Calculated properties

We ran DFT-r2SCAN on EuBO3 [R-3c] and found that its calculated band gap is 0.19 eV.

We ran DFT-HSE06 on half-Heusler IrSbTi [F-43m] and found that its calculated band gap is 1.69 eV. Measurements on it find an optical gap of 2.4 eV (diffuse reflectance).

When Al3O4F [P-1] is calculated with r2SCAN+rVV10, the calculated band gap is 7.22 eV.

We ran DFT-HSE06 on HgI2 [Pa-3] and found that its calculated band gap is 2.78 eV. Experiment gives HgI2 (tetragonal, P42/nmc) a band gap of 2.13 eV (298 K).